Within TPSSh, MnBiSe<sub>2</sub>I (space group C2/m, #12) (remark: not the ground state) is found to have a calculated largest spacing between adjacent energy levels near the Fermi level of 1.774 eV, a calculated E<sub>LUMO</sub> − E<sub>HOMO</sub> of 1.774 eV and a maximum site-projected spin moment of 4.513 μ_B.

Within r²SCAN, tellurium substituting for sulfur (Te<sub>S</sub>) in alpha-yttrium fluorosulfide (1/8 substitution) is found to have a calculated largest spacing between adjacent energy levels near the Fermi level of 1.520 eV and a calculated E<sub>LUMO</sub> − E<sub>HOMO</sub> of 1.520 eV.

Within r2SCAN+D3(BJ), CsSc<sub>2</sub>F<sub>7</sub> (space group Cmmm, #65) is found to have a calculated largest spacing between adjacent energy levels near the Fermi level of 6.184 eV and a calculated E<sub>LUMO</sub> − E<sub>HOMO</sub> of 6.184 eV.

Experimentally, SrSnO3 (Pnma) has a band gap of 4.1 eV. Within MS-B86bl, orthorhombic strontium stannate (space group Pnma, #62) is found to have a calculated largest spacing between adjacent energy levels near the Fermi level of 2.318 eV and a calculated E<sub>LUMO</sub> − E<sub>HOMO</sub> of 2.318 eV.

Within M08-HX, manganese substituting for chromium (Mn<sub>Cr</sub>) in CrF<sub>5</sub> (chromium pentafluoride) (space group Pbcm, #57) (1/4 substitution) (remark: doubtful) is found to have a calculated largest spacing between adjacent energy levels near the Fermi level of 5.653 eV.

Within r2SCAN+rVV10, boron substituting for silicon (B<sub>Si</sub>) (site 2 of 3) in ordered Sn<sub>0.1875</sub>Si<sub>0.3125</sub>Ge<sub>0.5</sub> (space group I-4, #82) (1/10 substitution) is found to have a calculated largest spacing between adjacent energy levels near the Fermi level of 0.491 eV and a calculated E<sub>LUMO</sub> − E<sub>HOMO</sub> of 0.000 eV.

Bi substituting for Nb in KNbO3 (space group Pm) (1 in 6) was studied in HSE06 (remark: doubtful: the cell isn't fully relaxed), where its calculated largest spacing between adjacent energy levels near the Fermi level equals 2.977 eV and its calculated E<sub>LUMO</sub> − E<sub>HOMO</sub> equals 2.977 eV.

Within r²SCAN, a neutral mercury-on-tellurium antisite defect (Hg<sub>Te</sub>) (site 1 of 6) in ordered Mg<sub>0.25</sub>Cd<sub>0.625</sub>Hg<sub>0.125</sub>Te (space group Cm, #8) (32 atoms per supercell) (remark: doubtful: the k-points may have missed a band edge, or a crossing of bands) is found to have a calculated largest spacing between adjacent energy levels near the Fermi level of 0.201 eV and a calculated E<sub>LUMO</sub> − E<sub>HOMO</sub> of 0.201 eV.

Experimentally, SbSeI (Pnma) has a band gap of 1.66 eV. SbSeI (space group Pnma) was studied in B3LYP, where its calculated largest spacing between adjacent energy levels near the Fermi level equals 2.534 eV and its calculated E<sub>LUMO</sub> − E<sub>HOMO</sub> equals 2.534 eV.

Within r2SCAN+SOC, zirconium substituting for yttrium (Zr<sub>Y</sub>) in ordered YSc<sub>0.5</sub>Al<sub>0.5</sub>N<sub>2</sub> (space group C2/m, #12) (1/8 substitution) is found to have a calculated largest spacing between adjacent energy levels near the Fermi level of 0.714 eV and a calculated E<sub>LUMO</sub> − E<sub>HOMO</sub> of 0.000 eV.

In experiments on undoped SrTiO3 (perovskite, I4/mcm), the band gap is 3.26 eV (single crystal, 3 K, optical absorption). Iridium substituting for titanium (Ir<sub>Ti</sub>) in antiferrodistortive strontium titanate (1/8 substitution) was studied in HSE06 (remark: doubtful), where its calculated largest spacing between adjacent energy levels near the Fermi level equals 1.198 eV.

Within HSE06, a neutral vacancy on the selenium sublattice (V<sub>Se</sub>) in ordered PbS<sub>0.5</sub>Se<sub>0.25</sub>Te<sub>0.25</sub> (space group Pm, #6) (32 atoms per supercell) is found to have a calculated largest spacing between adjacent energy levels near the Fermi level of 0.430 eV and a calculated E<sub>LUMO</sub> − E<sub>HOMO</sub> of 0.430 eV.

Gold substituting for gallium (Au<sub>Ga</sub>) (site 1 of 3) in Ga<sub>7</sub>Te<sub>10</sub> (space group R32, #155) (1/14 substitution) was studied in HSE06, where its calculated largest spacing between adjacent energy levels near the Fermi level equals 0.872 eV and its maximum site-projected spin moment equals 0.157 μ_B.

When Cd0.25Zn0.75Se (alloy, F-43m) is measured, the band gap is 2.46 eV (film, 15 K, photoluminescence). Within GGA-PBEsol, antimony substituting for selenium (Sb<sub>Se</sub>) (next to 4 Zn) in ordered Cd<sub>0.25</sub>Zn<sub>0.75</sub>Se (space group P-4m2, #115) (1/16 substitution) is found to have a calculated largest spacing between adjacent energy levels near the Fermi level of 0.479 eV and a calculated E<sub>LUMO</sub> − E<sub>HOMO</sub> of 0.000 eV.

Within GFN1-xTB (tight binding), a Zn-for-B substitution (next to 2 N) in B$_5$N$_2$P$_2$As (space group I-4m2) (1-in-25 replacement) (remark: doubtful) is found to have a calculated largest spacing between adjacent energy levels near the Fermi level of 1.373 eV.

A neutral vacancy on the oxygen sublattice (V<sub>O</sub>) in NaTlO<sub>2</sub> (space group P6<sub>3</sub>/mmc, #194) (32 atoms per supercell) was studied in HSE06, where its calculated largest spacing between adjacent energy levels near the Fermi level equals 1.102 eV and its calculated E<sub>LUMO</sub> − E<sub>HOMO</sub> equals 1.102 eV.

Within LDA, mercury substituting for zinc (Hg<sub>Zn</sub>) (site 5 of 5) in CdZn<sub>5</sub>Se<sub>4</sub>Te<sub>2</sub> (space group Cm, #8) (1/15 substitution) is found to have a calculated largest spacing between adjacent energy levels near the Fermi level of 0.334 eV and a calculated E<sub>LUMO</sub> − E<sub>HOMO</sub> of 0.334 eV.

Sn2Si5CGe6 (space group P1) was studied in HSE06, where its calculated largest spacing between adjacent energy levels near the Fermi level equals 0.909 eV and its calculated E<sub>LUMO</sub> − E<sub>HOMO</sub> equals 0.909 eV.

Cd substituting for Au in KAuC2 (space group P4/mmm) (1 in 8) was studied in HSE06, where its calculated largest spacing between adjacent energy levels near the Fermi level equals 2.543 eV and its calculated E<sub>LUMO</sub> − E<sub>HOMO</sub> equals 0.000 eV.

A neutral vacancy on the phosphorus sublattice (V<sub>P</sub>) in RaCd<sub>2</sub>P<sub>2</sub> (space group I4/mmm, #139) (25 atoms per supercell) was studied in GGA-PBEsol, where its calculated largest spacing between adjacent energy levels near the Fermi level equals 0.557 eV and its calculated E<sub>LUMO</sub> − E<sub>HOMO</sub> equals 0.000 eV.

Be<sub>3</sub>CdZn<sub>2</sub>Te<sub>6</sub> (space group P3m1, #156) was studied in HSE06, where its calculated largest spacing between adjacent energy levels near the Fermi level equals 2.104 eV and its calculated E<sub>LUMO</sub> − E<sub>HOMO</sub> equals 2.104 eV.

Measurements on undoped Ag2MnSnS4 (monoclinic) find a band gap of 2.0 eV. Within GW (G0W0@r2SCAN), lead substituting for tin (Pb<sub>Sn</sub>) in Ag<sub>2</sub>MnSnS<sub>4</sub> (space group I-4, #82) (1/4 substitution) is found to have a calculated largest spacing between adjacent energy levels near the Fermi level of 0.763 eV and a calculated E<sub>LUMO</sub> − E<sub>HOMO</sub> of 0.763 eV.

ordered AlP<sub>0.5</sub>As<sub>0.5</sub> (space group P-4m2, #115) was studied in HSE06, where its calculated largest spacing between adjacent energy levels near the Fermi level equals 1.925 eV and its calculated E<sub>LUMO</sub> − E<sub>HOMO</sub> equals 1.925 eV.

A neutral nitrogen-on-chlorine antisite defect (N<sub>Cl</sub>) in BaN<sub>3</sub>Cl (space group P2<sub>1</sub>/m, #11) (30 atoms per supercell) was studied in HSE06, where its calculated largest spacing between adjacent energy levels near the Fermi level equals 2.796 eV, its calculated E<sub>LUMO</sub> − E<sub>HOMO</sub> equals 2.796 eV, its net μ<sub>spin</sub> per cell equals 2 μ_B and its maximum site-projected spin moment equals 1.797 μ_B.